DFT results

| formula | space group | case | functional | remark | result | measured |
|---|---|---|---|---|---|---|
| CuGeBiSe | R3m | - | PBEsol | - | formation energy 0.00 eV/atom | - |
| C20H12N4S4 | C2/c | at 1 GPa | DD-RSH-CAM | - | theoretical smallest direct gap 2.417 eV | - |
| ZrRuFeSn | P4₂/mmc | - | SevenNet-l3i5 (machine-learned potential) | - | energy relative to the F-43m order 9.614 meV/atom | - |
| HgAsSb | P4/nmm | - | r2SCAN | - | elastic Debye temperature 150.8 K | - |
| BeNa2SiTeSe3 | P1 | - | PBEsol | - | density 3.788 g/cm³; mean distance to the nearest neighbour 2.423 Å; lattice constant a 6.289 Å; lattice constant b 6.425 Å; lattice constant c 6.506 Å; mean distance from the Na site to its 4 nearest neighbours 2.973 Å | - |
| ordered Ta₀.₅Nb₀.₅As | Imm2 | under biaxial strain of +2.4% in the (001) plane | HSE06 | - | energy relative to the unstrained cell 20.35 meV/atom; mean in-plane stress, positive in tension 7.987 GPa | - |
| ordered Sn₀.₁Ge₀.₁Si₀.₈ | Imm2 | +2% uniaxial deformation along [001] | SCAN+rVV10 | - | energy relative to the unstrained cell 3.263 meV/atom; uniaxial stress, positive in tension 2.471 GPa | - |
| SbAlPAs | I4₁md | - | r2SCAN | - | formation energy -0.03 eV/atom | - |
| C11H17NO3 | P1 | - | HSE06+D3(BJ) | - | theoretical smallest direct gap 5.694 eV | - |
| Sm₄SbSe₃ | I4/mmm | under biaxial strain of -3% in the (001) plane | PET-OMat-S (machine-learned potential) | - | energy relative to the unstrained cell 30.82 meV/atom; mean in-plane stress, positive in tension -6.574 GPa | - |
| C10H2Cl2O2S2 | P21/c | at 8 GPa | PET-OMat-S+D3(BJ) (machine-learned potential) | without LO-TO splitting | highest zone-center phonon frequency 3259 cm-1 | - |
| NpI₃ | P6₃/m | - | r2SCAN | - | formation energy -1.57 eV/atom | NpI3 (Cmcm): formation enthalpy -120 kcal/mol (298 K) |
| Na2SrSe2 | P-3m1 | - | mTASK | - | hole mass (harmonic mean over directions) 1.858 m_e | - |
| LiSbF₆ | Fm-3m | - | SCAN+rVV10 | - | volume 14.3 Å³/atom | - |
| AgCdAsS₄ | I-4 | - | PBEsol | - | hole mass (harmonic mean over directions) 0.841 m_e; shear modulus (Hill average) 11.76 GPa; Young's modulus (Hill average) 31.16 GPa; elastic constant C11 40.12 GPa; elastic constant C12 17.99 GPa | - |
| HfCoSn | P-62m | - | PBEsol+DMFT | - | largest lasting moment of a d shell in the paramagnet 0.200 μB; largest instantaneous moment of a d shell 1.433 μB; mass enhancement of the quasiparticles 1.307 | - |
| pyrite-type PtN₂ | - | +1.5% uniaxial deformation along [001] | vdW-DF-cx | - | mean electron effective mass 0.57 m_e | - |
| 8H-ZnS | P63mc | -1.2% biaxial strain in the (11-20) plane | HSE06 | - | strain normal to the (11-20) plane 1.032 % | - |
| NbPd₇ | Fm-3m | at a pressure of 3 GPa | GFN1-xTB (tight binding) | - | longitudinal speed of sound in a polycrystal 4.354 km/s; transverse speed of sound in a polycrystal 1.958 km/s; elastic Debye temperature 264.1 K | - |
| BaLa₂Pt | R-3m | - | r2SCAN | - | formation energy -0.59 eV/atom | - |
| MnAu₂Sn | Fm-3m | - | PBEsol | without LO-TO splitting | highest zone-center phonon frequency 131 cm-1 | - |
| TiNb₃Ga₄ | Pmm2 | under biaxial strain of +3% in the (001) plane | r2SCAN | - | longest distance from Nb to its first shell of neighbours 3.307 Å; strain normal to the (001) plane -1.802 % | - |
| VW₃Se₆Te₂ | P-6m2 | - | r2SCAN | - | net magnetic moment 0.08 μB/atom | - |
| CoAu₂CuIn | P3m1 | - | PBEsol | - | net magnetic moment 0.22 μB/atom | - |
| Y2AgCd | P4/mmm | +3.6% biaxial strain in the (001) plane | HSE06 | - | theoretical band gap 0.00 eV | - |
| C4H6Cl10Sn4 | P-1 | - | rVV10 | - | mean electron effective mass 1.12 m_e | - |
| GaVO4 | Pnc2 | - | MGGAC | doubtful | mean electron effective mass 2.38 m_e | - |
| CoMgIn₃ | Pm-3m | - | HSE06 | doubtful: it includes the strain energy of another functional's geometry | formation energy 0.18 eV/atom | - |
| InB₃NP₃ | Pm | at a pressure of 12 GPa | SOGGA | doubtful | refractive index at 589 nm 3.224; extinction coefficient at 589 nm 2.778 | - |
| CsYHgSe₃ | Cmcm | -0.75% uniaxial deformation along [010] | HSE06 | - | theoretical band gap 2.39 eV | unstrained CsYHgSe3 (Cmcm): band gap 2.54 eV (single crystal, (001) face, single-crystal optical absorption) |
| TiCr₂AlC₂ | P6₃/mmc | -2% uniaxial deformation along [0001] | HSE06 | - | density of states within about 0.4 eV of the Fermi level 0.260 states/eV per atom; spin polarisation near the Fermi level 20.89 %; largest spin moment on one atom 2.106 μB | - |
| Rh5Cu2 | Immm | on the lattice of Co5Cu2 | HSE06 | - | theoretical band gap 0.00 eV | - |